Computed values

At the optB86b-vdW level, H3Br4O2Cl in P1 shows a volume of 22.7 Å³ per atom.
According to r2SCAN, Ni2ScSbO6 in R3 has a volume of 10.8 Å³ per atom.
At the r²SCAN+U level, iron(II) orthosilicate olivine shows a volume of 11.1 Å³ per atom. In the lab, it shows a volume of 10.94 Å³/atom (153 K, diffraction).
At the r2SCAN level, potassium azide (KN3) in C2/m shows a volume of 16.7 Å³ per atom. Experiment gives KN3 (I4/mcm) a volume of 16.62 Å³/atom (diffraction).
According to r2SCAN, Sr2NiH4 in Pnma has a volume of 13.3 Å³ per atom.
At the r²SCAN+rVV10 level, Mn2FeCl7 in P-1 shows a volume of 21.4 Å³ per atom.
According to r²SCAN+rVV10, B9O13Cl in C2 has a volume of 10.0 Å³ per atom.
According to r2SCAN, Mn2RhGe in F-43m has a volume of 14.0 Å³ per atom.
At the r2SCAN level, Ce2RhIn8 in P4/mmm shows a volume of 24.5 Å³ per atom. In experiments on Ce2RhIn8 (P4/mmm), the volume is 24.25 Å³/atom (298 K, diffraction).
At the r²SCAN+rVV10 level, lead fluoride sulfate (Pb2(SO4)F2) in C2/m shows a volume of 16.1 Å³ per atom. In experiments on Pb2(SO4)F2 (C2/c), the volume is 14.53 Å³/atom (diffraction).
At the r2SCAN level, CaOsSb in Pnma shows a volume of 21.5 Å³ per atom.
According to r2SCAN, KPtSe in P-6m2 has a volume of 25.8 Å³ per atom.
According to r2SCAN, Pb2FeTaO6 in R3 has a volume of 13.0 Å³ per atom.
According to r2SCAN, NH4NiCl3 in I4/mcm has a volume of 12.5 Å³ per atom.
At the PBE level, Mo3Be in Pm-3n shows a volume of 14.2 Å³ per atom.
At the r²SCAN+rVV10 level, RbBeSb in P63/mmc shows a volume of 29.3 Å³ per atom.
At the r2SCAN level, Zr2Ir6C in Fm-3m (no spin) shows a volume of 14.5 Å³ per atom.
At the r²SCAN+U+rVV10 level, cobaltous oxide (CoO) in C2/m shows a volume of 11.2 Å³ per atom. Experimentally, CoO (Fm-3m) has a volume of 9.71 Å³/atom (diffraction).
According to r²SCAN+rVV10, KCu4S4 in Cmmm has a volume of 20.3 Å³ per atom.
At the r2SCAN level, CsCuO2 in Cmcm shows a volume of 23.3 Å³ per atom. Measurements on CsCuO2 (Cmcm) find a volume of 21.59 Å³/atom (diffraction).
According to r2SCAN, dipotassium monoxide (K2O) in P-62m has a volume of 19.5 Å³ per atom. Measurements on K2O (Fm-3m) find a volume of 22.22 Å³/atom (diffraction).
According to PBE, Tl3AsO4 in P63 has a volume of 24.7 Å³ per atom.
At the PBE level, K2Au2TeSe in Pmmn shows a volume of 30.7 Å³ per atom.
According to r²SCAN+U, Cs2Fe2U3O13 in R-3m has a volume of 18.1 Å³ per atom.
At the r²SCAN+U level, NiMn2(BO3)2 in Pnn2 shows a volume of 10.0 Å³ per atom.
At the PBE level, K2NiF4 in I4/mmm shows a volume of 15.7 Å³ per atom. Experiment gives it a volume of 15.06 Å³/atom (diffraction).
According to r²SCAN+rVV10, AsTe2 in C2 has a volume of 32.2 Å³ per atom.
According to r2SCAN, KCu2NbS4 in P2 has a volume of 25.3 Å³ per atom.
At the PBE level, AgBaYS3 in Cmcm shows a volume of 24.6 Å³ per atom.
At the r2SCAN level, NaPrTc2O6 in R32 shows a volume of 11.9 Å³ per atom.
At the r2SCAN level, NaMnP in Pnma shows a volume of 17.9 Å³ per atom.
According to r²SCAN+rVV10, Rh2Ge3Se3 in R-3 has a volume of 19.7 Å³ per atom.